First-principles data

Calculations on the Al2 N1 P1(112̄0) surface [No. 156] (3.5 Å thick) with SCAN yield an ionization energy of 6.0 eV.
With DFT-PBE, we obtain for a (1 1 0)-oriented surface of carbon (C) [No. 227] (slab thickness 16.4 Å, H-passivated) an ionization energy of 3.0 eV.
With vdW-DF-C09, we obtain for an atomically thin sheet of S4 Se2 Zr3 [No. 2] (2L) an ionization energy of 6.1 eV.
With DFT-PBE, we obtain for the Hf1 O6 Sn1 Sr2(1 0 0) surface [No. 87] (5.8 Å thick) an ionization energy of 5.3 eV.
With WC, we obtain for the (100) surface of MgHg2Te3 [I-4m2] (4.6 Å film) an ionization energy of 5.3 eV.
Calculations on the beta-GaAlO₃(1 0 0) surface (5.8 Å thick) with DFT-PBE yield an ionization energy of 6.8 eV.
Calculations on an atomically thin sheet of Bi1 Sb1 Sn1 Te4 [No. 160] (2L) with DFT (LDA) (remark: doubtful) yield an ionization energy of 5.0 eV.
Calculations on the (001) surface of rock-salt SrO [Fm-3m] (13.0 Å film) with DFT-PBE yield an ionization energy of 3.6 eV.
Calculations on the Al2 Ga1 N1 P2(1 0 0) surface [No. 44] (3.6 Å thick) with DFT-PBEsol yield an ionization energy of 5.4 eV.
Calculations on the Al1 In4 P3 Sb2(0 1 0) surface [No. 8] (6.4 Å thick) with DFT-PBEsol yield an ionization energy of 5.1 eV.
With r2SCAN+D3(BJ), we obtain for the alpha-quartz germanium dioxide(0001) surface (9.5 Å thick) an ionization energy of 8.7 eV.
With PBE+D3(BJ), we obtain for an atomically thin sheet of rhombohedral molybdenum disulfide (4L) (remark: doubtful) an ionization energy of 5.3 eV. Experiment gives MoS2 (2H monolayer, P63/mmc) an ionisation energy of 6.02 eV (monolayer, UPS).
Calculations on the (100) surface of Ga3AsSb2 [I-4m2] (4.2 Å film) with DFT-r2SCAN yield an ionization energy of 5.0 eV.
With DFT-PBE, we obtain for the Ga1 In1 P1 Sb1(112̄0) surface [No. 156] (8.4 Å thick) an ionization energy of 5.0 eV.
With DFT-PBE, we obtain for the (10-10) surface of 2H-SiC [P63mc] (5.4 Å film, hydrogen-capped) an ionization energy of 5.1 eV.
Calculations on the Be1 S1 Te1 Zn1(112̄0) surface [No. 160] (5.9 Å thick) with DFT-PBE yield an ionization energy of 5.5 eV.
Calculations on the Ag1 La1 O2(112̄0) surface [No. 194] (7.7 Å thick) with DFT-PBE yield an ionization energy of 4.3 eV.
With DFT-PBE, we obtain for the zinc blende aluminum arsenide(1 1 0) surface [No. 216] (6.0 Å thick) an ionization energy of 5.2 eV. Experimentally, AlAs (F-43m) has an ionisation energy of 6 eV.
Calculations on an atomically thin sheet of alpha-tin selenide [No. 62] (3L) with LAK yield an ionization energy of 4.5 eV. As measured, SnSe (orthorhombic (GeS-type, Pnma)) has an ionisation energy of 4.92 eV ((100) face, XPS secondary cut-off).
Calculations on the wurtzite cadmium telluride(101̄0) surface [No. 186] (15.8 Å thick) with DFT-PBEsol yield an ionization energy of 5.3 eV. As measured, CdTe (F-43m) has an ionisation energy of 5.8 eV.
With DFT-HSE06, we obtain for a (110) film of BSb (about 8 Å thick) an ionization energy of 5.2 eV.
With HSEsol, we obtain for the (11-20) surface of Hg2SSe [P3m1] (8.7 Å film) an ionization energy of 6.2 eV.
Calculations on an atomically thin sheet of Hf1 S1 Se1 [No. 8] (2L) with HSE06@PBE yield an ionization energy of 6.1 eV.
With HSE06@PBE, we obtain for an atomically thin sheet of S1 Sb4 Se3 Te2 [No. 8] (2L) (remark: doubtful) an ionization energy of 5.8 eV.